DFT results

compound & symmetry & system & theory & result & experimental value \\
\hline
Sr$_{4}$AgCuO$_{8}$ & C2/m & -3% biaxial strain in the (001) plane & PBE & cell length a 12.65 Å; length of lattice vector b 3.903 Å; cell parameter along the c axis 8.110 Å; crystal density 5.619 g/cc; ⟨d$_{NN}$⟩ 2.083 Å; minimum distance from O to its nearest neighbors 1.923 Å & - \\
BaSnS$_{2}$ & P2$_{1}$/c & -1% uniaxial strain along [010] & r²SCAN & cell length a 6.150 Å; length of lattice vector b 12.20 Å; cell parameter along the c axis 6.321 Å; crystal density 4.511 g/cc; ⟨d$_{NN}$⟩ 2.703 Å; minimum distance from Ba to its nearest neighbors 3.147 Å & BaSnS2 (monoclinic, P21/c): a = 6.092, b = 12.162, c = 6.246 Å (P21/c setting, powder XRD, on the paper's own axes); unstrained BaSnS2 (monoclinic, P21/c): density = 4.65 g/cm³ (calculated from X-ray cell) \\
TiWO$_{5}$ & Pm & at 5 GPa & PBEsol & cell length a 6.076 Å; length of lattice vector b 3.684 Å; cell parameter along the c axis 7.206 Å; crystal density 6.424 g/cc; ⟨d$_{NN}$⟩ 1.854 Å; minimum distance from W to its nearest neighbors 1.777 Å & - \\
Sn$_{6}$SSe$_{3}$Te$_{2}$ & C2/m & +2.4% biaxial strain in the (001) plane & r²SCAN & cell length a 19.31 Å; length of lattice vector b 4.422 Å; cell parameter along the c axis 8.513 Å; crystal density 5.853 g/cc; ⟨d$_{NN}$⟩ 2.994 Å; minimum distance from Te to its nearest neighbors 3.086 Å & - \\
PtNi$_{3}$ & C2/m & -1% uniaxial strain along [010] & PBE & cell length a 8.580 Å; length of lattice vector b 2.621 Å; cell parameter along the c axis 8.873 Å; crystal density 12.61 g/cc; ⟨d$_{NN}$⟩ 2.488 Å; minimum distance from Ni to its nearest neighbors 2.442 Å & - \\
Hf$_{2}$RuNiSi$_{2}$ & R$\bar{3}$m & at 3 GPa & LDA & cell length a 3.899 Å; cell parameter along the c axis 22.28 Å; crystal density 9.731 g/cc; ⟨d$_{NN}$⟩ 2.467 Å; minimum distance from Ni to its nearest neighbors 2.396 Å; longest Ni–X distance (X = first-shell neighbor) 2.539 Å & - \\
CoNiB & Fmmm & at 16 GPa & PBEsol & cell length a 4.073 Å; length of lattice vector b 6.838 Å; cell parameter along the c axis 6.874 Å; crystal density 8.912 g/cc; ⟨d$_{NN}$⟩ 2.063 Å; minimum distance from B to its nearest neighbors 2.036 Å & - \\
In$_{2}$GaAlS$_{6}$ & R3 & at 2 GPa & PBE & cell length a 6.362 Å; cell parameter along the c axis 16.99 Å; crystal density 4.339 g/cc; ⟨d$_{NN}$⟩ 2.425 Å; minimum distance from Ga to its nearest neighbors 2.402 Å; longest Ga–X distance (X = first-shell neighbor) 2.614 Å & - \\
MnFePtPd & Pmmm & at 5 GPa & PBEsol & cell length a 3.643 Å; length of lattice vector b 3.797 Å; cell parameter along the c axis 3.812 Å; crystal density 12.98 g/cc; ⟨d$_{NN}$⟩ 2.631 Å; minimum distance from Fe to its nearest neighbors 2.631 Å & - \\
ordered Cd$_{0.5}$Zn$_{0.5}$Se & P3m1 & +0.5% biaxial strain in the (0001) plane & PBEsol & cell length a 4.149 Å; cell parameter along the c axis 6.813 Å; crystal density 5.488 g/cc; ⟨d$_{NN}$⟩ 2.497 Å; minimum distance from Se to its nearest neighbors 2.441 Å; longest Se–X distance (X = first-shell neighbor) 2.630 Å & - \\
calcite-type AlBO$_{3}$ & R$\bar{3}$c & - & PBE & cell length a 4.507 Å; cell parameter along the c axis 13.93 Å; crystal density 3.487 g/cc; ⟨d$_{NN}$⟩ 1.498 Å & a = 4.464, c = 13.745 Å (diffraction) \\
CSi$_{3}$ & R3m & - & PBE & cell length a 3.405 Å; cell parameter along the c axis 17.76 Å; crystal density 2.690 g/cc; ⟨d$_{NN}$⟩ 2.034 Å; minimum distance from Si to its nearest neighbors 1.923 Å; longest Si–X distance (X = first-shell neighbor) 2.353 Å & - \\
Mn$_{2}$CoNi & Pmmm & - & PBE & cell length a 2.511 Å; length of lattice vector b 3.552 Å; cell parameter along the c axis 5.026 Å; crystal density 8.429 g/cc; ⟨d$_{NN}$⟩ 2.490 Å; minimum distance from Ni to its nearest neighbors 2.511 Å & - \\
Ta$_{2}$O$_{5}$ & Cmmm & +1.5% uniaxial strain along [001] & PBE & cell length a 3.865 Å; length of lattice vector b 13.13 Å; cell parameter along the c axis 3.948 Å; crystal density 7.322 g/cc; ⟨d$_{NN}$⟩ 1.956 Å; minimum distance from Ta to its nearest neighbors 1.913 Å & unstrained Ta2O5 (phase not stated): density = 8.2 g/cm³ (printed as specific gravity) \\
TlMnZrF7 & Cmcm & - & PBE+U & cell length a 6.771 Å; length of lattice vector b 11.18 Å; cell parameter along the c axis 8.388 Å & - \\
Mn$_{2}$Sb$_{2}$Te$_{5}$ & P$\bar{3}$m1 & -0.75% uniaxial strain along [11-20] & PBE+D3(BJ) & cell length a 4.138 Å; cell parameter along the c axis 16.73 Å; crystal density 6.666 g/cc; ⟨d$_{NN}$⟩ 2.897 Å; minimum distance from Te to its nearest neighbors 2.837 Å; longest Te–X distance (X = first-shell neighbor) 3.166 Å & - \\
PbHfO3 & I4/m & +3% biaxial strain in the (001) plane & PBEsol & cell length a 13.37 Å; cell parameter along the c axis 3.896 Å; crystal density 8.268 g/cc; ⟨d$_{NN}$⟩ 2.017 Å; minimum distance from O to its nearest neighbors 1.925 Å; longest O–X distance (X = first-shell neighbor) 2.043 Å & - \\
Hg2ZnTe3 & Imm2 & - & LDA & cell length a 4.438 Å; length of lattice vector b 13.31 Å; cell parameter along the c axis 6.298 Å; crystal density 7.580 g/cc; ⟨d$_{NN}$⟩ 2.661 Å; minimum distance from Zn to its nearest neighbors 2.595 Å & - \\
Mo$_{3}$Al$_{5}$ & P4/mmm & - & r²SCAN & cell length a 3.803 Å; cell parameter along the c axis 8.338 Å; crystal density 5.821 g/cc; ⟨d$_{NN}$⟩ 2.689 Å; minimum distance from Al to its nearest neighbors 2.689 Å; longest Al–X distance (X = first-shell neighbor) 2.825 Å & - \\
InGa$_{4}$PAs$_{4}$ & Cm & - & PBE & cell length a 13.54 Å; length of lattice vector b 4.089 Å; cell parameter along the c axis 10.02 Å; crystal density 4.973 g/cc; ⟨d$_{NN}$⟩ 2.470 Å; conventional-cell β 119.4 ° & - \\
CdZn$_{5}$O$_{6}$ & Pmm2 & +1.6% biaxial strain in the (001) plane & PBE & cell length a 3.373 Å; length of lattice vector b 10.21 Å; cell parameter along the c axis 4.579 Å; crystal density 5.635 g/cc; ⟨d$_{NN}$⟩ 2.025 Å; minimum distance from Zn to its nearest neighbors 1.997 Å & - \\
Hf$_{2}$ZrSnO$_{8}$ & I$\bar{4}$2m & - & r²SCAN & cell length a 5.063 Å; cell parameter along the c axis 10.49 Å; crystal density 8.579 g/cc; ⟨d$_{NN}$⟩ 2.029 Å & - \\
Fe$_{2}$Zn$_{2}$C & Cmcm & - & PBE & cell length a 2.607 Å; length of lattice vector b 25.67 Å; cell parameter along the c axis 9.733 Å & - \\
Rb2AgSbCl6 & Fm-3m & +2.4% biaxial strain in the (111) plane & r²SCAN & cell length a 10.68 Å; crystal density 3.346 g/cc; ⟨d$_{NN}$⟩ 2.864 Å; minimum distance from Ag to its nearest neighbors 2.694 Å; longest Ag–X distance (X = first-shell neighbor) 2.694 Å; relative change in the (111) interplanar spacing -2.835 % & - \\